DFT results

| Crystal | Space group | Case | experimental value | Theory | Result |
|---|---|---|---|---|---|
| monoclinic ordered Ga₀.₆₂₅Al₀.₃₇₅N | Cm, monoclinic | -1.2% equibiaxial strain in (001) | - | HSE06@PBE | calculated Eg^dir 3.915 eV |
| orthorhombic InPO₄ | Pnma, orthorhombic | - | InPO4 (Cmcm): volume = 11.75 Å³/atom (diffraction) | r2SCAN meta-GGA | mean atomic volume 12.4 Å3/atom |